Simulation summary

InTa4C2P [P-6m2, hexagonal] was studied in LAK, where its heat of formation equals -0.6 eV per atom.
Within LDA, NbV4Si4 [I4/m, tetragonal] (remark: doubtful: it includes the strain energy of another functional's geometry) is found to have a heat of formation of -0.1 eV per atom.
Within r²SCAN, Zr2BTe [R-3m, rhombohedral] is found to have a heat of formation of -0.9 eV per atom.
Within SCAN+rVV10, Ni4PdCo [P3m1, trigonal] (remark: doubtful: it includes the strain energy of another functional's geometry) is found to have a heat of formation of 0.1 eV per atom.
When FeS (phase not stated) is measured, the formation enthalpy is -101.67 kJ/mol (298 K). Within GGA-PBEsol, FeS [P6_3/mmc, hexagonal] is found to have a heat of formation of -0.4 eV per atom.
Within GGA-PBEsol, AlGaBSb3 [C222_1, orthorhombic] is found to have a heat of formation of 0.1 eV per atom.
Experiment gives Sn2Pd (I41/acd) a formation enthalpy of -150 kJ/mol (at 300 K, by direct drop calorimetry). Sn2Pd [Fm-3m, cubic] was studied in r²SCAN, where its heat of formation equals -0.3 eV per atom.
Sc2AsTe [R3m, rhombohedral] was studied in HSE (remark: doubtful: it includes the strain energy of another functional's geometry), where its heat of formation equals -1.5 eV per atom.
RbCsHOCl [P1, triclinic] was studied in LDA (remark: doubtful: it includes the strain energy of another functional's geometry), where its heat of formation equals -1.7 eV per atom.
Within GGA-PBEsol, Na2K3RbSb2 [P3m1, trigonal] is found to have a heat of formation of -0.4 eV per atom.
CoSrO2 [P3_121, trigonal] was studied in r²SCAN, where its heat of formation equals -2.0 eV per atom.
Within GGA-PBEsol, Cu3SrS2O2 [Amm2, orthorhombic] is found to have a heat of formation of -0.7 eV per atom.
Within r²SCAN, Hg8S3Se5 [R3m, rhombohedral] is found to have a heat of formation of -0.2 eV per atom.
Zr3Te2S2Se2 [Cm, monoclinic] was studied in r2SCAN+rVV10, where its heat of formation equals -1.5 eV per atom.
Within LDA, InGa3N4 [R3m] is found to have a heat of formation of -0.6 eV per atom.
YAgS2 [C2] was studied in PET-OMat-S+D3(BJ) (machine-learned potential), where its heat of formation equals -1.4 eV per atom.
Pt2Mo [I4/mmm, tetragonal] was studied in optB86b-vdW, where its heat of formation equals -0.2 eV per atom.
TiAu2Li2S4 [I-42m, tetragonal] was studied in GGA-PBEsol, where its heat of formation equals -0.9 eV per atom.
Au2ScMgSi2 [P-6m2, hexagonal] was studied in vdW-DF-cx, where its heat of formation equals -0.6 eV per atom.
Sr2P2O2S3 [C2/m] was studied in HSE, where its heat of formation equals -1.5 eV per atom.
Within SCAN+rVV10, PtMo3S7Te [P3m1, trigonal] is found to have a heat of formation of -0.6 eV per atom.
ScMg3S4 [Cmmm, orthorhombic] was studied in GGA-PBEsol, where its heat of formation equals -1.6 eV per atom.
Within r²SCAN, In4BSb5 [Imm2] is found to have a heat of formation of 0.0 eV per atom.
Mo2GeSi3 [Cm, monoclinic] was studied in MACE-MPA-0 (machine-learned potential), where its heat of formation equals -0.4 eV per atom.